Task: estimate the r²SCAN result for TaPtTe4 (P2/m) (remark: doubtful: it includes the strain energy of another functional's geometry).
Answer: ΔE_f -0.3 eV atom⁻¹

Task: estimate the PBE result for a 2D form of LiNiI4.
Answer: electronic DOS in a window of about ±0.4 eV centered on the Fermi energy 0.796 states/eV per atom

Task: estimate the r²SCAN result for hafnium silicate (P-3m1) (remark: doubtful: it includes the strain energy of another functional's geometry).
Answer: ΔE_f -3.1 eV atom⁻¹
In the lab, HfSiO4 (I41/amd) shows a formation enthalpy of -2050 kJ/mol (powder, 298 K, drop solution calorimetry).

Q: What does PBE+D3(BJ) give for TaSnSe4 (P-3m1)?
A: The lowest Γ-point phonon frequency excluding acoustic modes (imaginary reported as negative) is 24.29 cm-1.

Q: What does PET-OMat-S (machine-learned potential) give for Ag3CuIn8 (C222) (remark: doubtful: it relaxed to a cell whose proportions differ from the given one's by over 8%)?
A: The lowest Γ-point phonon frequency excluding acoustic modes (imaginary reported as negative) is 29.21 cm-1.

Task: estimate the PBE result for NaLiB2O4 (I-4) (at 1.5 GPa) (remark: doubtful).
Answer: harmonic mean of the directional hole effective masses 3.362 m_0

Task: estimate the PBE result for Mg5Se2Te3 (C2/m).
Answer: a-axis length 12.91 Å, b lattice parameter 5.809 Å, c lattice constant 9.148 Å, D_calc 4.516 g/cm³, mean nearest-neighbour distance 2.798 Å and β (conventional cell) 134.8 °

Task: estimate the PBE result for TiRuV4W2O20 (Pm) (+1.2% uniaxial strain along [001]).
Answer: atomic volume 16 Å^3/atom

Task: estimate the PBE result for Nb2WMo2 (I4/mmm) (-4.5% uniaxial strain along [100]).
Answer: electronic DOS in a window of about ±0.2 eV centered on the Fermi energy 0.543 states/eV per atom, E(ε) − E(0) 39.23 meV atom⁻¹ and tension-positive uniaxial stress -17.05 GPa

Task: estimate the PBEsol result for a 2D form of InCr3O4Cl4 (-0.75% biaxial strain in its plane).
Answer: CBM effective mass 0.97 m_0

Q: What does TPSS give for Hf2N2Te (P-3m1)?
A: The atomic volume is 16 Å^3/atom.

Task: estimate the optB88-vdW result for SrCaHfAlO6 (F-43m) (-4.5% biaxial strain in the (001) plane, other dimensions held).
Answer: electronic DOS in a window of about ±0.2 eV centered on the Fermi energy 0.407 states/eV per atom

Q: What does r²SCAN give for SnZnO2 (R-3m) (at 12 GPa)?
A: The electronic DOS in a window of about ±0.2 eV centered on the Fermi energy is 0.122 states/eV per atom.

Q: What does PBE0 give for In3AlSb4 (Pmm2) (-1.5% biaxial strain in the (100) plane)?
A: The computed VBM–CBM gap is 1.5 eV.

Task: estimate the PBE result for Bi2O2Te (I4/mmm).
Answer: atomic volume 21 Å^3/atom

Task: estimate the SCAN result for dysprosium tantalate (P2/c) (-2% uniaxial strain along [010]) (remark: not the ground state).
Answer: largest on-site spin moment 4.910 μ_B

Q: What does PET-OMat-S (machine-learned potential) give for RuCoNi2Si8 (Cmmm) (+0.75% biaxial strain in the (001) plane)?
A: The atomic volume is 14 Å^3/atom.

Task: estimate the PBE result for zinc-blende boron phosphide (+2.25% biaxial strain in the (001) plane).
Answer: static dielectric constant κ 9
As measured, unstrained BP (F-43m) has a static permittivity of 11.

Task: estimate the HSE06 result for Al2B2SbP3 (Fmm2).
Answer: computed minimum direct band gap 0.613 eV

Q: What does PBE+D3(BJ) give for NbReS2Se2 (P-6m2) (at 6 GPa) (remark: doubtful)?
A: The DOS(E_F) is 0.588 states/eV per atom.

Task: estimate the PBEsol result for La4Y2O9 (C2/m) (at 10 GPa).
Answer: a-axis length 13.07 Å, b lattice parameter 3.772 Å, c lattice constant 8.659 Å, D_calc 6.950 g/cm³, mean nearest-neighbour distance 2.279 Å and shortest La–X distance (X in the first shell) 2.293 Å

Q: What does PBE give for manganese gallium nitride (Pm-3m) (no spin) (remark: doubtful: it includes the strain energy of another functional's geometry)?
A: The energy referenced to the solution from a ferromagnetic initial guess is 128.8 meV per Mn atom.

Task: estimate the PBEsol result for cuprite (cuprous oxide) (remark: without LO-TO splitting).
Answer: maximum zone-center phonon frequency (no LO-TO splitting) 660 cm-1
Measurements on it find a highest zone-centre phonon of 605 cm⁻¹ (cuprite, single crystal, infrared reflectance with Kramers-Kronig transformation).

Task: estimate the PBE result for a 2D form of lead(II) oxide (+2.4% uniaxial strain in its plane, at right angles to a shortest lattice vector).
Answer: electron affinity (EA) 1.9 eV

Q: What does PW91 give for W2N (I41/amd)?
A: The electronic DOS in a window of about ±0.2 eV centered on the Fermi energy is 0.563 states/eV per atom.

Q: What does PET-OMAD-S+D3(BJ) (machine-learned potential) give for CdMgCl4 (C2/m) (remark: without LO-TO splitting)?
A: The maximum zone-center phonon frequency (no LO-TO splitting) is 304 cm-1.

Task: estimate the PBE+U result for Ca3RuMnO7 (I4mm).
Answer: a-axis length 3.822 Å and c lattice constant 19.88 Å

Task: estimate the r²SCAN+D3(BJ) result for La5Si3 (I4/mcm).
Answer: computed VBM–CBM gap 0.0 eV
Measurements on it find a band gap of 0 eV (a metal, no gap).

Q: What does PBE give for SrCaTa2O6 (P4/mmm)?
A: The atomic volume is 13 Å^3/atom.

Q: What does LDA give for LiCaAlP2 (Pmmm) (-1.5% biaxial strain in the (001) plane) (remark: doubtful: it relaxed to a cell whose proportions differ from the given one's by over 8%)?
A: The electronic DOS in a window of about ±0.2 eV centered on the Fermi energy is 0.469 states/eV per atom, the E(ε) − E(0) is 4.083 meV atom⁻¹ and the mean biaxial stress (tension positive) is -1.137 GPa.

Task: estimate the PBE result for Y3Ga2AlN6 (Cm).
Answer: CBM effective mass 0.25 m_0

Task: estimate the r²SCAN result for Ta5Al2C3 (R-3m) (-2% biaxial strain in the (0001) plane).
Answer: atomic volume 13 Å^3/atom